ordered ZnS₀.₅Te₀.₂₅Se₀.₂₅ [I4̄], 1 + 1 superlattice by DFT-PBEsol → E_f -0.65 eV/atom
AgHgAl2O4 [P-6m2] by rSCAN → DOS near E_F (about ±0.4 eV) 0.301 states/eV per atom
LaYTa₂O₈ [P2/c], 2 + 2 superlattice by SevenNet-0 (machine-learned potential) → volume per atom 13.4 Å³ per atom
Sn [P6/mmm] by DFT-PBEsol → DOS near E_F (about ±0.4 eV) 0.479 states/eV per atom
VAu₂ [C2/m] by DFT-PBEsol → volume per atom 15.7 Å³ per atom [experiment: VAu2 (Cmcm): volume = 15.93 Å³/atom (diffraction)]
PrSCl [P4/nmm] by M06-SX → net magnetization 0.67 μB per atom
MgNbCo₂ [Fm3̄m] by DFT (r2SCAN) → DOS near E_F (about ±0.4 eV) 0.541 states/eV per atom, near-E_F spin polarization 39.07 %, polycrystalline shear modulus in the Voigt-Reuss-Hill approximation 87.41 GPa, VRH Young's modulus 221.2 GPa, elastic constant C11 252.8 GPa, elastic constant C12 109.0 GPa
Co₂ZnSi [P4/mmm] by DFT (r2SCAN) → calculated bandgap energy 0.00 eV
MgAs₂ [I4₁22] by DFT (LDA) → elastic constant C44 25.38 GPa, ν (Hill average) 0.327
B2 VRu [Pm-3m] by SCAN+rVV10 → DOS near E_F (about ±0.4 eV) 1.526 states/eV per atom
Au₂Zn₃Cu₃ [Pmmm], 1 + 1 superlattice by DFT (r2SCAN) → E_f -0.15 eV/atom
Th₂CuAgAsPO₂ [Pmm2], 1 + 1 superlattice by TPSS → spectral reflectance at 589 nm 45.69 %, refractive index at a wavelength of 589 nm 4.426, 589 nm extinction coefficient 1.777, refractive index at a wavelength of 193 nm 2.140, 193 nm extinction coefficient 1.752
Ti₃GeN [Cmcm] by HISS+SOC → calculated bandgap energy 0.00 eV
PbFCl-type LaSF by RPA@r2SCAN → E_f -3.39 eV/atom
rocksalt HfN by DFT (r2SCAN) → a-axis length 4.525 Å, crystallographic density D_x 13.80 g/cm³, mean nearest-neighbor separation 2.263 Å, average distance from Hf to its 6 nearest neighbors 2.263 Å [experiment: a = 4.52 Å (experimental value quoted from Structure Reports), density = 14 g/cm³ (theoretical density)]
W3Au [Pm-3n] by hybrid DFT (HSE06) → DOS near E_F (about ±0.4 eV) 0.525 states/eV per atom